Simulation summary

formula & space group & case & method & remark & maximum zone-center phonon frequency (no LO-TO splitting) [cm^-1] & lab value \\
\hline
Al4PAs2Sb & Pmm2 & - & DFT-PBEsol & without LO-TO splitting & 413 & - \\
Cs2KCo3Se6 & C2/m & - & hybrid DFT (HSE06) & without LO-TO splitting & 289 & - \\
ZrS2 & R-3m & at 0.5 GPa & rev-vdW-DF2 & without LO-TO splitting & 317 & ZrS2 (P-3m1) at ambient pressure: highest zone-centre phonon 335 cm⁻¹ (Raman at room temperature) \\
chalcopyrite ZnGeP2 & I-42d & +3.38% shear strain between [100] and [001] & DFT (r2SCAN) & without LO-TO splitting & 396 & unstrained ZnGeP2 (I-42d): highest zone-centre phonon 399 cm⁻¹ (optical phonon spectroscopy) \\